Q: What does r2SCAN meta-GGA give for tetragonal MgAg2SnSe4 in #111?
A: The calculated band gap is 0.39 eV.

Task: estimate the HSE06+D3(BJ) result for MgTl2S4 in R-3m (remark: without LO-TO splitting).
Answer: highest phonon wavenumber at q = 0 (without LO–TO splitting) 390 1/cm

Task: estimate the r2SCAN meta-GGA result for monoclinic Mg2CoZn2Cd in #12 (remark: without LO-TO splitting).
Answer: highest phonon wavenumber at q = 0 (without LO–TO splitting) 281 1/cm

Task: estimate the DFT (PBEsol) result for monoclinic Ta3TiCN3 in #6.
Answer: Debye characteristic temperature from elastic data 603.1 K

Task: estimate the HSE06 hybrid DFT result for orthorhombic Mg2InPN4 in #31 (remark: doubtful: it includes the strain energy of another functional's geometry).
Answer: formation enthalpy -0.74 eV atom⁻¹

Task: estimate the r2SCAN meta-GGA result for rhombohedral In3Al2As3Sb2 in #160 (ε_biax = +1.5% in the (10-10) plane).
Answer: lowest zone-centre optic mode frequency (negative when imaginary) 30.47 1/cm

Q: What does SevenNet-0 (machine-learned potential) give for tetragonal Hf2Ti2C3 in #139?
A: The bulk modulus K is 200 GPa.

Task: estimate the GW (G₀W₀@PBEsol) result for orthorhombic PbGe2S6 in #43 (remark: doubtful: the result may owe much to the strain of another method's geometry).
Answer: calculated smallest valence-to-conduction band gap at the same k-point 1.258 eV

Q: What does r2SCAN meta-GGA give for monoclinic Rb2KTlI4 in #10 (uniaxial [100] strain of +2.4%)?
A: The cell volume per atom is 47.7 Å3/atom.

Task: estimate the r2SCAN meta-GGA result for rhombohedral AuCuBr6 in #148.
Answer: lowest zone-centre optic mode frequency (negative when imaginary) 47.91 1/cm

Q: What does DFT (PBEsol) give for orthorhombic ordered Ge0.2Si0.8C in #44 (remark: doubtful)?
A: The effective mass of electrons is 0.29 mₑ.

Task: estimate the MACE-MPA-0 (machine-learned potential) result for Rb2TaCl6 in Fm-3m.
Answer: formation enthalpy -1.78 eV atom⁻¹
Measurements on Rb2TaCl6 (phase not stated) find a formation enthalpy of -1669 kJ/mol (single crystal, 298 K).

Q: What does PBE0 give for CaMg5Se6 in C2/m (-0.5% biaxial strain in the (100) plane)?
A: The calculated smallest valence-to-conduction band gap at the same k-point is 4.076 eV.

Q: What does r2SCAN meta-GGA give for orthorhombic BaIn2Se2Te2 in #66?
A: The theoretical density is 5.160 g/cm^3, the mean nearest-neighbour (NN) spacing is 2.799 Å, the cell parameter a is 7.041 Å, the b-axis length is 11.85 Å, the c lattice constant is 12.04 Å and the In–neighbour distance averaged over the 4 closest atoms is 2.718 Å.

Q: What does optB88-vdW give for rhombohedral KLaTe2 in #166?
A: The cell volume per atom is 38.5 Å3/atom.
When KLaTe2 (R-3m) is measured, the volume is 38.36 Å³/atom (diffraction).

Task: estimate the DFT-LDA result for CaCdO2 in Pnma (remark: without LO-TO splitting).
Answer: highest phonon wavenumber at q = 0 (without LO–TO splitting) 617 1/cm

Q: What does PET-OMAD-S (machine-learned potential) give for TiNi2 in Fd-3m (+1.6% uniaxial strain along [001], other dimensions held)?
A: The ΔE vs. the undeformed cell is 2.536 meV atom⁻¹ and the uniaxial stress (+ tensile, − compressive) is 4.160 GPa.

Q: What does SevenNet-l3i5 (machine-learned potential) give for tetragonal Gd2AsO2 in #139?
A: The Hill shear modulus is 25.00 GPa, the Hill Young's modulus E_H is 66.50 GPa, the C11 is 133.8 GPa, the C12 is 78.81 GPa, the C13 is 17.42 GPa and the C33 is 110.8 GPa.

Q: What does DFT (PBEsol) give for tetragonal HfRhPdZn in #119 (constrained to the HfRhNiZn lattice)?
A: The ρλ figure of merit for basal-plane transport is 41.83 10⁻¹⁶ Ω m² and the ρ_0λ along c is 5.696 10⁻¹⁶ Ω m².

Q: What does GAM give for KNO2 in C2?
A: The Hill shear modulus is 4.83 GPa, the Hill Young's modulus E_H is 13.36 GPa, the isotropic Poisson ratio (VRH) is 0.382, the polycrystalline longitudinal sound velocity is 3.666 km/s and the isotropic aggregate V_S is 1.601 km/s.

Task: estimate the MS-B86bl result for rhombohedral KReCl6 in #148.
Answer: density of states N(E) averaged over approximately E_F ± 0.2 eV 0.581 states/eV per atom, near-E_F spin polarization 100 % and maximum local spin moment 1.637 μB

Q: What does SevenNet-0 (machine-learned potential) give for rhombohedral CoPt2NiSi2 in #160 (ε_biax = +0.75% in the (0001) plane) (remark: doubtful: it relaxed to a cell whose proportions differ from the given one's by over 8%)?
A: The ΔE vs. the undeformed cell is 0.963 meV atom⁻¹ and the average in-plane stress (tensile positive) is 1.432 GPa.

Task: estimate the DFT (PBEsol) result for tetragonal ZrSn3O8 in #121.
Answer: highest Gamma-point phonon wavenumber of the calculated cell 707.4 1/cm

Task: estimate the DFT (PBEsol) result for c-boron nitride (uniaxial [001] strain of -1.2%) (remark: without LO-TO splitting).
Answer: highest phonon wavenumber at q = 0 (without LO–TO splitting) 1066 1/cm
In the lab, unstrained BN (zinc blende (cubic), F-43m) shows a highest zone-centre phonon of 1056 cm⁻¹ (Raman scattering).